Crystal	Symmetry	Case	Theory	Remark	Result	observed
LaNi₄Ga	Cmmm, no. 65	-	PBEsol	-	longitudinal speed of sound in a polycrystal 5.132 km/s; transverse speed of sound in a polycrystal 2.680 km/s; elastic Debye temperature 368.0 K	-
Cd2HgZnTe2SeS	Pmm2	-	Stillinger-Weber (force field)	-	volume 29 Å³ per atom	-
Si4C3Ge	Pmm2	+1% biaxial strain in the (001) plane	r²SCAN	without LO-TO splitting	highest zone-center phonon 785 cm⁻¹	-
La₆BiO₁₂	R3̄, no. 148	-	PBEsol	-	lowest optical phonon at the zone centre (negative if imaginary) 91.85 cm⁻¹	-
W3Fe	Cmmm	-	r2SCAN+rVV10	-	magnetic moment 0.6 μB per atom	-
GaB₂P₂Sb	P3m1, no. 156	-	PBEsol	-	elastic constant C44 72.89 GPa; Poisson's ratio (Hill average) 0.206; Vickers hardness (empirical estimate) 11.97 GPa; longitudinal speed of sound in a polycrystal 6.803 km/s; transverse speed of sound in a polycrystal 4.140 km/s; elastic Debye temperature 535.3 K	-
La₃ScS	Pm3̄m, no. 221	-	PET-OMat-S (machine-learned potential)	-	lowest optical phonon at the zone centre (negative if imaginary) 59.93 cm⁻¹	-
Ba5Ta4O15	P-3m1	-1.6% uniaxial strain along [1-100]	PBEsol	-	lowest optical phonon at the zone centre (negative if imaginary) 62.93 cm⁻¹	-
Hf3VP4	P3m1	-	PBEsol+DMFT	-	calculated band gap 0.0 eV	-
Y₂AsTe	R3̄m, no. 166	on the lattice of Sc2AsTe	PBEsol	without LO-TO splitting	highest zone-center phonon 268 cm⁻¹	-
rutile TaO₂	-	-	r²SCAN	-	density 10.07 g/cm³; mean distance to the nearest neighbour 2.003 Å; lattice constant a 4.961 Å; lattice constant c 2.855 Å; mean distance from the Ta site to its 6 nearest neighbours 2.050 Å	density 10 g/cm³ (tetragonal, 298 K), a = 4.709, c = 3.065 Å (tetragonal)
La₂NiCuGe₂	P6̄m2, no. 187	-	r²SCAN	-	resistivity from phonons at 300 K (in the basal plane) 24.48 μΩ cm; resistivity from phonons at 300 K (along c) 484.0 μΩ cm; electron-phonon coupling constant λ 0.285; electrons' mean free path at 300 K 7.991 nm	-
RhPd	P3m1, no. 156	-	PBEsol	-	phonon-limited resistivity at 300 K 12 μΩ cm	-
PbZnSe2	I-42d	-	SCAN+rVV10	-	hole mass (harmonic mean over directions) 1.020 m_e	-
Sr₄N₂BrI	R3̄m, no. 166	-	PBEsol	without LO-TO splitting	highest zone-center phonon 421 cm⁻¹	-
TiAuAl	I4mm, no. 107	-	r²SCAN	-	resistivity times mean free path, ρλ (in the basal plane) 13.87 10⁻¹⁶ Ω m²; resistivity times mean free path, ρλ (along c) 12.76 10⁻¹⁶ Ω m²	-
NbRu₄Zn₂Ge	P4/mmm, no. 123	-	PET-OMat-S (machine-learned potential)	-	elastic constant C44 92.21 GPa; Poisson's ratio (Hill average) 0.322; longitudinal speed of sound in a polycrystal 5.604 km/s; transverse speed of sound in a polycrystal 2.874 km/s; elastic Debye temperature 395.0 K	-
Ti3C2P	P63/mmc	-	r²SCAN	-	volume 12 Å³ per atom	-
Sr₂Ni₂InSn₅	Amm2, no. 38	-	r2SCAN+rVV10	-	volume 24 Å³ per atom	-
Ag2SiTe3	P21/c	-	r²SCAN	-	volume 30 Å³ per atom	-
Mg₃HgSe₄	Pm3̄m, no. 221	-	HSE06	-	bulk modulus 68 GPa	-
CrB-type YSi	-	-	PET-OMAD-S (machine-learned potential)	-	bulk modulus 88 GPa	-
Sc3As2S	P-3m1	+3.6% biaxial strain in the (0001) plane, other dimensions held	PET-OMAD-S (machine-learned potential)	-	energy relative to the unstrained cell 29.95 meV/atom; mean in-plane stress, positive in tension 6.552 GPa	-
Ti₂Sn₃S₁₀	P3̄m1, no. 164	-	rVV10	-	electron effective mass 0.97 electron masses	-
Sc4S4TeSe	C2/m	-	PBEsol	-	transverse speed of sound in a polycrystal 3.024 km/s; elastic Debye temperature 351.1 K	-
BaZnAsF	P4/nmm, no. 129	-	PET-OMAD-S (machine-learned potential)	-	elastic constant C44 33.42 GPa; Poisson's ratio (Hill average) 0.266; longitudinal speed of sound in a polycrystal 3.893 km/s; transverse speed of sound in a polycrystal 2.199 km/s; elastic Debye temperature 264.6 K	Debye temperature 292 K (polycrystal, calorimetric, T^3 term of the low-temperature specific heat)
MgBi₂Te₄	R3̄m, no. 166	-	GFN1-xTB (tight binding)	-	volume 27 Å³ per atom	-
NaAlTe₂	P4̄m2, no. 115	-	PET-MAD-S 1.6 (machine-learned potential)	-	shear modulus (Hill average) 8.10 GPa; Young's modulus (Hill average) 22.24 GPa; elastic constant C11 62.09 GPa; elastic constant C12 7.29 GPa; elastic constant C13 18.92 GPa; elastic constant C33 48.57 GPa	-
SrBiBO₄	C2/m, no. 12	on the lattice of BaBiBO4	PBEsol	-	mean electronic relative permittivity 4.050; long-wavelength refractive index (mean over directions) 2.013	-
ZnHg3S4	Amm2	-	r²SCAN	-	volume 25 Å³ per atom	-
Zn₄P₂IBr	I4̄, no. 82	-	PBEsol	-	calculated smallest direct gap 1.678 eV	-
HfS₂	P6₃mc, no. 186	-	optB88-vdW	without LO-TO splitting	highest zone-center phonon 334 cm⁻¹	HfS2 (P-3m1): highest zone-centre phonon 338 cm⁻¹ (Raman at room temperature)